Simulation summary

DFT-r2SCAN run on trigonal strontium zinc oxide SrZnO2 (space group P3_121) (remark: without LO-TO splitting) finished: top zone-centre optical mode = 642 1/cm
DFT-PBEsol run on tetragonal La2Zr2O5Te2 (space group I4/mmm), P = 9 GPa finished: atomic volume = 18.3 Å³ per atom
revTPSS run on tetragonal LaYMo2B2N2 (space group P4mm) finished: enthalpy of formation = -0.88 eV atom⁻¹
DFT (LDA) run on tetragonal MgScPt intermetallic (space group I4mm) finished: enthalpy of formation = -0.79 eV atom⁻¹
DFT-r2SCAN run on triclinic Zr3CuAu2Ga3Sn3 (space group P-1), biaxially strained by -3% in the (010) plane finished: atomic volume = 18.4 Å³ per atom
DFT-PBEsol run on orthorhombic ordered Ga0.8Al0.2P (space group Imm2) finished: transverse sound velocity vt of the polycrystalline aggregate = 3.681 km/s, Debye temperature from elastic constants = 446.9 K
WC run on tetragonal ZrScAg8 intermetallic (space group P4/m) finished: calculated bandgap = 0.00 eV
r2SCAN+rVV10 run on monoclinic lead manganese iodide PbMn2I6 (space group C2/m) finished: magnetization M = 1.11 Bohr magnetons per atom
DFT-PBEsol run on NaLiCdO2 (space group P3m1) finished: enthalpy of formation = -1.37 eV atom⁻¹
PET-OMAD-S (machine-learned potential) run on tetragonal zirconium titanium platinum silicide ZrTiPt2Si2 (space group P-4m2), (001) plane strained biaxially by -4.5%, remaining dimensions unchanged (remark: without LO-TO splitting) finished: top zone-centre optical mode = 394 1/cm
DFT-PBEsol run on β-cristobalite SiO2 (space group I-42d) finished: calculated bandgap = 5.78 eV; vs observed: SiO2 (phase not stated): band gap 9.0 eV (indirect)
optB88-vdW run on trigonal TaMo3Se7Te (space group P3m1), P = 3 GPa finished: atomic volume = 21.1 Å³ per atom
AK13 run on rhombohedral PbB2SiO6 (space group R-3) (remark: doubtful) finished: average electron effective mass = 1.76 m0
DFT-r2SCAN run on VPt2S6 (space group C2/m) (remark: doubtful: it includes the strain energy of another functional's geometry) finished: enthalpy of formation = -0.60 eV atom⁻¹
mBEEF run on trigonal potassium lithium palladium chloride KLiPdCl6 (space group P312), biaxially strained by -2.4% in the (11-20) plane finished: calculated direct band gap = 1.947 eV
DFT (LDA) run on rhombohedral lead sulfide PbS2 (space group R-3m) finished: average DOS within approximately ±0.2 eV of the Fermi level = 0.519 states/eV per atom
DFT-HSE06 run on LiNbO3-type MgTiO3 (space group R3c) finished: calculated direct band gap = 5.248 eV, hole effective mass mh* harmonically averaged over directions = 1.886 m0; vs observed: MgTiO3 (R-3): band gap 3.7 eV (298 K)
DFT-r2SCAN run on monoclinic cesium titanium oxide Cs2Ti2O5 (space group C2/m) (remark: without LO-TO splitting) finished: top zone-centre optical mode = 885 1/cm
DFT-PBEsol run on SrPd5 (space group P6/mmm) finished: unit-cell edge length a = 5.362 Å, cell length c = 4.354 Å, crystal density = 9.494 g/cm³, average nearest-neighbor distance = 2.742 Å; vs observed: a = 5.411, c = 4.416 Å (Cu5Ca type, X-ray diffraction), density 9.266 g/cm³ (Cu5Ca type)
DFT-PBEsol run on orthorhombic SrZnInAl2 intermetallic (space group Imm2) finished: atomic volume = 22.0 Å³ per atom
DFT (LDA) run on hexagonal BN (space group P-6m2), +0.5% uniaxial strain parallel to [0001] finished: atomic volume = 8.7 Å³ per atom; vs observed: unstrained BN (F-43m): volume 5.91 Å³/atom (diffraction)
BEEF-vdW run on trigonal sodium barium oxide Na2BaO2 (space group P-3m1) finished: average electron effective mass = 0.38 m0
DFT-PBEsol run on monoclinic yttrium indium nitride Y2InN (space group C2/m) finished: unit-cell edge length a = 6.036 Å, cell parameter along the b axis = 3.487 Å, cell length c = 8.055 Å, crystal density = 6.205 g/cm³, average nearest-neighbor distance = 2.622 Å, mean nearest-neighbour (NN) distance of indium for a coordination number of 12 = 3.378 Å
DFT-PBEsol run on trigonal HgMg3STe3 (space group P3m1) finished: Debye temperature from elastic constants = 174.2 K